DFT results

r²SCAN predicts that ordered ZnS0.4Se0.2Te0.4 (space group C2/m) has a D_calc of 5.998 g/cc, a mean nearest-neighbor separation of 2.518 Å, a cell length a of 12.90 Å, a b lattice parameter of 3.822 Å, a c lattice constant of 9.491 Å and a conventional unit-cell parameter β of 121.0 °.
HSE06 predicts that Ba2ZnAl (space group Imm2) (remark: doubtful: the k-mesh, or the interpolation on it, may be too coarse) has a DOS near EF (about ±0.2 eV) of 0.492 states/eV per atom and a mean Fermi speed of 4.448 10⁵ m/s.
HSE06 gives CsRb2Ag3As2 (space group R-3m) ((0001) biaxial strain, ε = -3%) a CBM effective mass of 0.30 m₀.
Experiment gives unstrained U3Si (I4/mcm) a band gap of 0 eV (metallic, no gap). r²SCAN predicts that triuranium silicide (space group I4/mcm) ((100) biaxial strain, ε = +0.8%) has a calculated bandgap of 0.0 eV.
rVV10 predicts that carbon disulfide (space group P42/mnm) (at 1 GPa) has a volume of 23 Å3/atom.
PET-MAD-S 1.6 (machine-learned potential) gives Mg4Zn3CdTe8 (space group C2) a volume of 32 Å3/atom.
r²SCAN gives Sn4SSeTe2 (space group P4/mmm) (on the lattice of Ge4SSeTe2) a mean nearest-neighbor separation of 2.849 Å and a mean bond length between the Sn site and its 6 nearest neighbours of 2.881 Å.
PET-MAD-S 1.6 (machine-learned potential) gives CsBe4As3 (space group P4/mmm) (+1.5% uniaxial strain along [001]) a volume of 19 Å3/atom.
HSE06 gives Cs2GeCl2At2 (space group I4/mmm) (lattice fixed to that of Cs2SnCl2At2) a calculated bandgap of 2.3 eV.
GGA-PBEsol predicts that FeRh2Al3 (space group P4/mmm) has a lowest zone-center optical phonon frequency (negative if imaginary) of 126.4 cm⁻¹.
r²SCAN+rVV10 predicts that W2Mo2SSe7 (space group P3m1) has a CBM effective mass of 0.67 m₀.
r²SCAN gives TaCoIr (space group Cmcm) (lattice fixed to that of TaCoNi) a DOS near EF (about ±0.2 eV) of 0.726 states/eV per atom.
In the lab, unstrained Cu2HgGeS4 (I-42m) shows a volume of 19.84 Å³/atom (diffraction). HSE06 predicts that stannite Cu2HgGeS4 (uniaxial strain ∥ [100]: +1%) has a volume of 20 Å3/atom.
r²SCAN+rVV10 predicts that NbCr2Se5S (space group Cm) has a net magnetization of 0.6 μ_B/atom.
PET-MAD-S 1.6 (machine-learned potential) gives ordered In0.6Ga0.4P0.2Sb0.8 (space group Imm2) a heat of formation of -0.2 eV atom⁻¹.
WC predicts that Sc3Ni2Cu (space group P-3m1) ((0001) biaxial strain, ε = -2.4%) has a calculated bandgap of 0.0 eV.
r²SCAN predicts that tungsten (space group Fd-3m) ((001) biaxial strain, ε = +1.5%) has a DOS near EF (about ±0.2 eV) of 1.274 states/eV per atom, an energy relative to the unstrained structure of 2.710 meV atom⁻¹ and an avg. in-plane stress (+ = tension) of 2.122 GPa.
r²SCAN gives Y4Au3Zn (space group P4/mmm) (-3% biaxial strain in the (001) plane) a calculated bandgap of 0.0 eV.
rMS-RPBEl gives CoNiCu3 (space group Imm2) a DOS near EF (about ±0.2 eV) of 0.467 states/eV per atom, a spin polarisation of the electronic states near the Fermi level of -27.26 % and a highest spin moment of any atom of 1.865 Bohr magnetons.
GGA-PBEsol gives Ba3Ga3Si2SbO14 (space group P321) a calculated bandgap of 3.5 eV.
HSE06 predicts that Cd2Mg4S5Se (space group P3m1) (+1.5% shear, axes [11-20] and [0001]) has a calculated bandgap of 2.3 eV.
MACE-MPA-0+D3(BJ) (machine-learned potential) gives ordered Zn0.5Hg0.5S0.5Se0.5 (space group P3m1) a volume of 24 Å3/atom.
PBEsol+D3(BJ) predicts that BAl3P3As (space group P3m1) has a second-order elastic constant C13 of 52.34 GPa, a second-order elastic constant C33 of 231.2 GPa, a second-order elastic constant C44 of 35.17 GPa, a Poisson's ratio νH in the Hill approximation of 0.292, a Vickers hardness (empirical model) of 6.936 GPa and a polycrystalline P-wave velocity of 7.304 km s⁻¹.
rVV10 gives Mo2SnS2Se4 (space group P3m1) a heat of formation of -0.4 eV atom⁻¹.
HSE06 predicts that Sc2CoAlO6 (space group R3) has a calculated smallest direct gap of 4.299 eV.
GGA-PBEsol predicts that MnV5Cr2 (space group I4/mmm) (on the lattice of TiV5Cr2) has a bulk modulus B0 of 180 GPa.
GGA-PBEsol gives Ca4SbBr5 (space group C2/m) (uniaxial strain ∥ [010]: +1.5%) a directionally averaged hole effective mass (harmonic mean) of 0.523 m₀, an energy relative to the unstrained structure of 0.875 meV atom⁻¹ and a uniaxial stress σ (positive in tension) of 0.575 GPa.
vdW-DF2 gives TiFe3PtNi (space group Amm2) (remark: doubtful) a DOS near EF (about ±0.2 eV) of 0.645 states/eV per atom, a spin polarisation of the electronic states near the Fermi level of -22.76 % and a highest spin moment of any atom of 2.404 Bohr magnetons.
GGA-PBEsol predicts that Ta2Nb2SiP7 (space group P1) has a heat of formation of -0.7 eV atom⁻¹.
MACE-MPA-0 (machine-learned potential) gives InGa2B2P5 (space group R3m) (remark: without LO-TO splitting) a highest-frequency Γ mode without LO–TO splitting of 591 cm⁻¹.
GGA-PBEsol predicts that MgMnMo2O8 (space group P2) ((010) biaxial strain, ε = +0.5%) has a directionally averaged hole effective mass (harmonic mean) of 0.966 m₀, a highest spin moment of any atom of 4.125 Bohr magnetons, an energy relative to the unstrained structure of 0.331 meV atom⁻¹ and an avg. in-plane stress (+ = tension) of 1.246 GPa.
WC gives Ca2Ir3Pb (space group R-3m) a DOS near EF (about ±0.2 eV) of 0.928 states/eV per atom.